| Compound | Space group | System | Functional | Remark | Theoretical E$_{g}$^dir [eV] | expt. |
|---|---|---|---|---|---|---|
| InGaS$_{2}$Te | Imm2 | - | PBEsol | - | 1.724 | - |
| B$_{3}$N$_{2}$P (100) | Imm2 | 4.1 Å film | LDA | doubtful: the gap is so narrow that the bands may be crossed or inverted | 0.438 | - |
| ordered AgTa$_{0.5}$Nb$_{0.5}$O$_{3}$ | R$\bar{3}$ | - | PBEsol | - | 1.477 | - |
| SnSi$_{2}$Ge$_{3}$ (100) | I$\bar{4}$m2 | 8.2 Å film, hydrogen-capped | HSEsol | - | 1.478 | - |
| ordered Zr$_{0.5}$Ti$_{0.5}$O$_{2}$ | P2/c | - | HSE06 | - | 4.410 | Zr0.5Ti0.5O2 (alloy, Pbcn): band gap 3.65 eV (diffuse reflectance at room temperature) |
| 2H beta-gallium monoselenide | - | 2D sheet, 1 layer | r2SCAN | - | 2.632 | bulk GaSe (P63/mmc): smallest direct gap 1.97 eV (powder, diffuse reflectance) |
| zinc-blende boron monophosphide (110) | - | 6.4 Å film | AM05 | - | 1.453 | BP (F-43m): smallest direct gap 4.25 eV (film, photo- and electroreflectance) |
| ferroelectric sodium nitrite | - | - | HSE06@PBE | - | 4.539 | optical gap 3.14 eV (293.15 K, optical absorption edge) |
| KO$_{3}$Br (11$\bar{2}$0) | R3m | 12.1 Å film | HSE06@PBE | - | 5.653 | - |
| ordered In$_{0.5}$Sc$_{0.25}$Al$_{0.25}$N (010) | Cm | 3.4 Å film | HSEsol | - | 2.650 | - |
| 2H-SiC | P63mc | (11-20) surface, 9.2 Å film, hydrogen-capped | BLYP+D3 | - | 3.169 | bulk SiC (3C, F-43m): smallest direct gap 6.0 eV (298 K) |
| InGaPAs | R3m | - | HSE06 | - | 0.479 | - |
| ZnTe (zinc telluride) | - | (110) slab, 13.1 Å film | HSEsol | - | 2.328 | bulk ZnTe (F-43m): band gap 2.26 eV (298 K) |
| ordered Sc$_{0.5}$Al$_{0.5}$N | - | slab model of the (110) surface, about 8 Å thick ({100} on the underlying cubic axes), with Ga for the outermost Sc | LDA | - | 1.299 | - |
| ordered Ga$_{0.5}$Al$_{0.5}$As (010) | Cm | 10.1 Å film | PBE | - | 1.254 | - |
| GaN (gallium mononitride) | - | (10$\bar{1}$0) slab, 11.2 Å film | PBE+D3 | - | 1.595 | bulk GaN (wurtzite, P63mc): band gap 3.5 eV (300 K) |